DFT results

When the Ba-Au-In compound Ba₁₂Au₅In (No. 71) is calculated with r²SCAN, the volume per atom is 41.9 Å3/atom.
We ran r²SCAN+rVV10 on bismuth aluminum selenide (BiAlSe₃) (No. 40) and found that its volume per atom is 29.2 Å3/atom.
We ran r²SCAN on the Hf-Zr-Bi compound Hf₃Zr₂Bi₂ (No. 12) and found that its volume per atom is 23.6 Å3/atom.
We ran r²SCAN on lanthanum magnesium germanide (La₂MgGe) (No. 123) and found that its volume per atom is 28.6 Å3/atom.
When Sr3TiV2O9 (C2) is calculated with r²SCAN+U, the volume per atom is 11.7 Å3/atom.
We ran r²SCAN on barium palladium indium germanide (BaPdIn₂Ge) (No. 107) and found that its volume per atom is 25.0 Å3/atom.
We ran r²SCAN+rVV10 on copper indium selenide (Cu₉In₁₁Se₂₀) (No. 82) and found that its volume per atom is 25.0 Å3/atom.
In the lab, KHC4O4Cl2 (P1) shows a volume of 14.28 Å³/atom (90 K, diffraction). We ran r²SCAN on KHC₄O₄Cl₂ (No. 1) and found that its volume per atom is 14.7 Å3/atom.
We ran r²SCAN on the Ta-Mn-Al compound Ta₂MnAl₃ (No. 166) and found that its volume per atom is 15.2 Å3/atom.
When VO3H (P21/m) is calculated with r²SCAN+rVV10, the volume per atom is 10.4 Å3/atom.
We ran r²SCAN on barium copper zinc phosphide (Ba₂CuZn₂P₃) (No. 194) and found that its volume per atom is 22.6 Å3/atom.
We ran r²SCAN on the Sc-Zr-Zn compound ScZrZn₃ (No. 63) and found that its volume per atom is 17.8 Å3/atom.